Simulation summary

trigonal SnGe5Se5Te in P3m1, trigonal by PET-OMAD-S (machine-learned potential) → mean atomic volume 23.3 Å^3/atom
trigonal Cs3RbNa2Sb2 in P3m1, trigonal by SG4 → mean atomic volume 43.4 Å^3/atom
tetragonal Sr2BaBN3 in P4/mmm, tetragonal by DFT (r2SCAN) → mean atomic volume 19.1 Å^3/atom
tetragonal Ta5Rh in P4/mmm, tetragonal, +2% biaxial strain in the (001) plane by hybrid DFT (HSE06) → mean atomic volume 17.6 Å^3/atom
trigonal AlAsGeSe in P3m1, trigonal by HSE06+D3 → mean atomic volume 25.0 Å^3/atom
La3SbBiAs in C2/c, at 2 GPa by DFT (PBEsol) → mean atomic volume 31.4 Å^3/atom
rhombohedral Mg2HgZn2O5 in R3m, rhombohedral by PBEsol+D3(BJ) → mean atomic volume 12.6 Å^3/atom
orthorhombic ordered BaS0.2Se0.8 in Immm, orthorhombic by MACE-MPA-0 (machine-learned potential) → mean atomic volume 36.4 Å^3/atom
orthorhombic HfNiCuAl in Imm2, orthorhombic by r²SCAN+rVV10 → mean atomic volume 14.0 Å^3/atom
Rh2O3(II)-type alumina by DFT (PBEsol) → mean atomic volume 8.4 Å^3/atom [lab value: Al2O3 (R-3c): volume = 8.49 Å³/atom (diffraction)]
rhombohedral Hg3ZnSe2Te2 in R3m, rhombohedral by HSE12 → mean atomic volume 30.6 Å^3/atom
LaLuCu2O2Te2 in P4mm by DFT (r2SCAN) → mean atomic volume 19.2 Å^3/atom
Ru3AgCu2 in P4/mmm by DFT (r2SCAN) → mean atomic volume 13.6 Å^3/atom
hexagonal YHBr2 in P6_3/mmc, hexagonal, -1.2% biaxial strain in the (0001) plane by rVV10 → mean atomic volume 22.0 Å^3/atom
tetragonal WTi in P4_2/mmc, tetragonal by PET-OMat-S (machine-learned potential) → mean atomic volume 16.4 Å^3/atom
tetragonal BeZnS2 in P-4m2, tetragonal, +1.5% biaxial strain in the (001) plane by rSCAN → mean atomic volume 17.1 Å^3/atom
orthorhombic ZnHg3S3Te in Pmn2_1, orthorhombic by PET-OMat-S+D3(BJ) (machine-learned potential) → mean atomic volume 26.2 Å^3/atom
rhombohedral In3Ga2P4Sb in R3m, rhombohedral by DFT (PBEsol) → mean atomic volume 24.9 Å^3/atom
tetragonal Ta8Ni3C in P422, tetragonal by MACE-MPA-0 (machine-learned potential) → mean atomic volume 15.1 Å^3/atom
Fe5In in P-3m1 by SOGGA11 → mean atomic volume 13.9 Å^3/atom
tetragonal Sr2Fe2OSe2F2 in I4/mmm, tetragonal, at 4 GPa by MACE-MPA-0 (machine-learned potential) → mean atomic volume 17.5 Å^3/atom
tetragonal ordered Mg0.8Zn0.2Te in I-4m2, tetragonal by PET-OMat-S (machine-learned potential) → mean atomic volume 33.5 Å^3/atom
monoclinic Ta2VMnCo2 in C2/m, monoclinic by PET-OMat-S (machine-learned potential) → mean atomic volume 13.4 Å^3/atom
TiRhAl6 in P4/mmm by DFT (r2SCAN) → mean atomic volume 14.9 Å^3/atom
cubic ScAgCuGa in F-43m, cubic by DFT (PBEsol) → mean atomic volume 15.7 Å^3/atom
rhombohedral Ca2PCl in R-3m, rhombohedral by optB88-vdW → mean atomic volume 25.4 Å^3/atom
rhombohedral boron monoselenide in R-3m, rhombohedral by r²SCAN+D3(BJ) → mean atomic volume 16.2 Å^3/atom
orthorhombic Rb3KBr4F4 in Amm2, orthorhombic by hybrid DFT (HSE06) → mean atomic volume 27.0 Å^3/atom
beta-divanadium nitride in P-31m, trigonal by hybrid DFT (HSE06) → mean atomic volume 10.1 Å^3/atom
monoclinic K2ThCu2S4 in C2/m, monoclinic by PET-OMat-S+D3(BJ) (machine-learned potential) → mean atomic volume 22.1 Å^3/atom
tetragonal rubidium tetrachlorozincate in I4/mmm, tetragonal by DFT (PBEsol) → mean atomic volume 27.6 Å^3/atom [lab value: Rb2ZnCl4 (Pnma): volume = 30.66 Å³/atom (diffraction)]
CaMgSe2 in R-3m by PET-OMAD-S (machine-learned potential) → mean atomic volume 22.6 Å^3/atom